## gamma-Ge3N4 in Fd-3m, +2% uniaxial strain along [110]
PBE results
electron effective mass: 0.18 mₑ

## niobium phosphide (NbP) in I41md, (001) plane strained biaxially by -2%
PET-MAD-S 1.6 (machine-learned potential) results
energy relative to the unstrained structure: 12.96 meV atom⁻¹
avg. in-plane stress (+ = tension): -6.701 GPa

## AgS in C2/c
LAK results
electronic DOS in a window of about ±0.4 eV centered on the Fermi energy: 0.375 states/eV per atom

## Sr2H2ClBr in P4mm, 12 GPa
HSE06@PBE results
calculated Eg: 4.18 eV

## KNaCl2 in P-3m1, +0.75% biaxial strain in the (0001) plane
PBE results
relative change in the (0001) interplanar spacing: -0.351 %

## Al2CoRu in Fm-3m
r²SCAN results
remark: doubtful
electronic DOS in a window of about ±0.2 eV centered on the Fermi energy: 0.384 states/eV per atom

## ZrTiPd2Si4 in Pm, +2% biaxial strain in the (100) plane, other dimensions held
LDA results
electronic DOS in a window of about ±0.2 eV centered on the Fermi energy: 0.322 states/eV per atom

## RuCuAl4 in P4/mmm, +2% biaxial strain in the (001) plane
r²SCAN results
cell volume per atom: 17.0 Å^3/atom

## Au3CsAsCl in P3m1
PBE results
electron effective mass: 0.20 mₑ

## InGaTe2 in I4/mcm, +2.4% uniaxial strain along [001], other dimensions held
PBEsol results
remark: without LO-TO splitting
highest optical phonon frequency at Γ: 214 1/cm

## AlCuRu in I4mm
WC results
electronic DOS in a window of about ±0.2 eV centered on the Fermi energy: 0.976 states/eV per atom
average band velocity magnitude at EF: 2.947 10⁵ m/s

## TiZrSr2O6 in I4/m, (001) plane strained biaxially by +1.5%
MACE-MPA-0 (machine-learned potential) results
cell volume per atom: 13.6 Å^3/atom

## Sc3Ga3In2N8 in Pm
r²SCAN results
electron effective mass: 0.23 mₑ

## Ga3Al5As8 in P3m1, P3m1 order with 25% unlike pairs
PBE results
formation energy per atom: -0.43 eV per atom

## SnTiSrBaO6 in P42/mmc
rigid-ion Morse (force field) results
remark: doubtful: the cells may differ in a second way, such as a distortion that only some of them made, so their differences needn't come from the stated change
cell volume per atom: 13.1 Å^3/atom

## CuTi in C2/m
PBE results
electronic DOS in a window of about ±0.2 eV centered on the Fermi energy: 1.245 states/eV per atom
spin polarization ratio near the Fermi energy: 0.57 %
largest on-site spin moment: 0.514 μB

## NbTaO5 in Pmn21
SevenNet-l3i5 (machine-learned potential) results
cell volume per atom: 14.4 Å^3/atom

## nickeline (nickel arsenide), +2.25% uniaxial deformation along [11-20]
revTPSS results
calculated Eg: 0.00 eV
lab value: unstrained NiAs (niccolite, P63/mmc): band gap = 0 eV (metallic, no gap)

## AlInScN3 in P3m1
PBE results
formation energy per atom: -0.83 eV per atom

## RhCuAl4 in I422, +1% uniaxial strain along [001]
PBEsol results
cell volume per atom: 15.0 Å^3/atom

## Mg4CdTe5 in R3m
MACE-MPA-0 (machine-learned potential) results
cell volume per atom: 34.8 Å^3/atom

## MoTiN in Imma, +1% uniaxial deformation along [010]
PET-OMAD-S (machine-learned potential) results
energy relative to the unstrained structure: 1.165 meV atom⁻¹
uniaxial stress σ (positive in tension): 3.146 GPa

## Al3As2Sb in P3m1
PBEsol results
B0: 64 GPa

## SnZnO2 in P4mm, 2 GPa
r²SCAN+D3(BJ) results
calculated Eg^dir: 1.971 eV

## Al2YLaO6 in R32, (0001) plane strained biaxially by -1.5%
GW (G₀W₀@PBE) results
calculated Eg: 6.70 eV

## SmRuSi in P4/nmm, +2.4% biaxial strain in the (001) plane, other dimensions held
LDA (VWN) results
total magnetic moment per atom: 2.01 μ_B/atom
lab value: unstrained SmRuSi (P4/nmm): saturation moment per atom = 0.05 μB (magnetization)

## WNbS3Se in P3m1
LDA results
electronic DOS in a window of about ±0.2 eV centered on the Fermi energy: 0.456 states/eV per atom

## tungsten trisulphide (WS3) in P6/mmm, 1 GPa
PBEsol results
ΔV/V: -1.263 %

## MgHfO3 in I4/mcm
PBE results
remark: without LO-TO splitting
highest optical phonon frequency at Γ: 901 1/cm

## V2TiWO8 in P2/m, +3% uniaxial deformation along [001]
PBE results
total magnetic moment per atom: 0.28 μ_B/atom

## BiPb2ScO6 in Fm-3m
LDA results
electron effective mass: 0.44 mₑ

## Sn3SiO8 in R-3, in the Sn3GeO8 lattice
HSE06@PBE results
calculated Eg^dir: 1.933 eV